formula; space group; system; theory; volume per atom [Å3/atom]; observed
Al8N5P3; P3m1; -; r2SCAN+D3(BJ); 17; -
SrZrO3; Pnma; -1.5% uniaxial strain along [010]; rev-vdW-DF2; 14; unstrained SrZrO3 (Pnma): volume = 13.79 Å³/atom (diffraction)
intermetallic Co2NiSn6; P-3m1; -; DFT-PBEsol; 19; -
ordered Sn0.5Ge0.5; P63mc; under uniaxial strain of +0.8% in the [11-20] direction; DFT-r2SCAN; 29; -
WC-type MoN; P-6m2; -; DFT-PBEsol; 10; MoN (P63mc): volume = 10.01 Å³/atom (diffraction)
lithium scandium niobium nitride (Li4ScNbN4); P2/m; -; DFT-PBEsol; 9; -
BiSc3Se2Te4; R3m; -; rev-vdW-DF2; 29; -
Ge5Si; Imm2; -; GFN1-xTB (tight binding); 24; -
Hf3BC2; I4/mmm; P = 8 GPa; DFT-PBE; 13; -
intermetallic Fe2PdNi; P4/mmm; -; EAM (force field); 12; -
CdZnO2; P3m1; -1% biaxial strain in the (0001) plane; SevenNet-l3i5 (machine-learned potential); 15; -
Ag2TeO3; Pma2; -; r2SCAN+D3(BJ); 15; Ag2TeO3 (P21/c): volume = 15.13 Å³/atom (diffraction)
ordered In0.5Ga0.5P0.5As0.5; P3m1; under biaxial strain of -0.5% in the (11-20) plane; DFT-PBEsol; 24; -
GaAlN2; P3m1; -1.6% biaxial strain in the (10-10) plane; DFT-PBE; 11; -
K3ZnH5; I4/mcm; -; DFT-PBEsol; 16; volume = 17.83 Å³/atom (diffraction)
barium tantalum oxide (BaTaO3); Pm-3m; -; DFT-PBE; 14; -
ordered PbZr0.5Ti0.5O3; I4mm; under uniaxial strain of +2% in the [100] direction; PET-OMat-S (machine-learned potential); 14; -
indium bromide (InBr); Pm-3m; -; DFT-r2SCAN; 31; InBr (Cmcm): volume = 32.67 Å³/atom (diffraction)
CsCl-type AgCl; -; -; DFT (LDA); 18; AgCl (Fm-3m): volume = 21.33 Å³/atom (diffraction)
CoNiAl; P3m1; -2.25% biaxial strain in the (10-10) plane; DFT-PBEsol; 11; -
niobium tin sulfide (NbSnS2); P63/mmc; P = 4.5 GPa; PET-OMAD-S (machine-learned potential); 19; NbSnS2 (P63/mmc) at ambient pressure: volume = 20.78 Å³/atom (diffraction)
NaTaO3; R3c; -; DFT-PBE; 12; NaTaO3 (Pnma): volume = 11.74 Å³/atom (diffraction)
intermetallic Ru11Rh; Amm2; -; GFN1-xTB (tight binding); 14; -
B4AsN3; P-43m; -; GFN1-xTB (tight binding); 8; -